First-principles data

Compound  Symmetry  Case  Theory  Result  observed
AuBr  -  2D form, +1% equibiaxial in-plane strain  DFT (PBE)  electron affinity χ 3.28 eV  -
Ni2RhAl3  P4/mmm  -  DFT (PBE)  volume 12.6 Å^3/atom  -
AuSbTe2  R3m  under biaxial strain of -1% in the (0001) plane  DFT (PBE)  density of states N(E) averaged over approximately EF ± 0.2 eV 0.601 states/eV per atom; avg. Fermi velocity vF 7.984 10⁵ m/s; average in-plane stress (σxx + σyy)/2 (tensile > 0) -0.389 GPa  -
Cs4ZnCl6  Im-3m  +3% uniaxial strain along [001], other dimensions held  HSE06@PBE  calculated smallest valence-to-conduction band gap at the same k-point 5.311 eV  -
chalcopyrite ZnGeP2  -  +1.5% uniaxial strain parallel to [001]  optB88-vdW  CBM effective mass 0.08 m0  -
fcc ScH2  -  under biaxial strain of +2% in the (001) plane  DFT (r2SCAN)  lowest Γ-point phonon frequency excluding acoustic modes (imaginary reported as negative) 957.9 1/cm  -
Ga2AlAs2Sb  P3m1  -  PBE0  calculated smallest valence-to-conduction band gap at the same k-point 1.049 eV  -
CuAl2B6  R-3m  -  DFT (PBE)  density 3.932 g/cc; mean distance to the closest neighbouring atom 1.952 angstrom; unit cell dimension a 5.223 angstrom; cell parameter along the c axis 9.781 angstrom; mean bond length between the Cu site and its 12 nearest neighbours 2.385 angstrom  -
InGaSe2  P3m1  -  GLLB-SC  harmonic mean of the directional hole effective masses 0.301 m0  -
FeCoB2  Amm2  -  DFT (PBE)  ΔHf -0.37 eV/atom  -
Sb3Se2  P-42_1m  -  PET-MAD-S 1.6 (machine-learned potential)  ΔHf 0.07 eV/atom  -
NbMnP  Pnma  -  DFT (PBE)  density of states N(E) averaged over approximately EF ± 0.4 eV 0.814 states/eV per atom; electron spin polarization in an energy window around EF -40.20 %; maximum local spin moment 1.098 μ_B  ordered moment = 1.2 μB (for Mn)